First-principles data

hexagonal LiO (P63/mmc), +0.8% biaxial strain in the (10-10) plane by DFT-HSE06 → computed Eg 4.16 eV; vs measured: unstrained LiO (P63/mmc): optical gap = 3.0 eV (powder, 295 K, UV/Vis diffuse reflectance)
TiAlGe (P-62m) by DFT-HSE06 → computed Eg 0.00 eV
Nb2CrCu (Fm-3m) by DFT-HSE06 → computed Eg 0.00 eV
In3Ga3S3Te2Se (P31m, trigonal) by HSE06+D3(BJ) → computed Eg 1.03 eV
ordered PtSe1.2Te0.8 (P3m1, trigonal) by DFT-r2SCAN → computed Eg 0.00 eV
zinc-blende Si0.5Ge0.5, at 1.5 GPa by PBE0-1/3 → computed Eg 2.19 eV; vs measured: Si0.5Ge0.5 (alloy, amorphous): optical gap = 1.43 eV (film, hydrogenated a-Si,Ge:H, about 50 at.% Ge, magnetron sputtered, Tauc plot)
Cs2RbSbF6 (Fm-3m) by DFT-HSE06 → computed Eg 5.12 eV
VNi5 (C2/m, monoclinic), +1% uniaxial strain along [001] by DFT-HSE06 → computed Eg 0.00 eV
Pd5Al (P4/mmm, tetragonal) by DFT-r2SCAN → computed Eg 0.00 eV
Ba2CaNbS6 (C2/m) by DFT-HSE06 → computed Eg 0.00 eV
In2HfBr6 (C2/m) by GAM → computed Eg 2.76 eV
IrCo7 (Fm-3m, cubic) by DFT-HSE06 → computed Eg 0.00 eV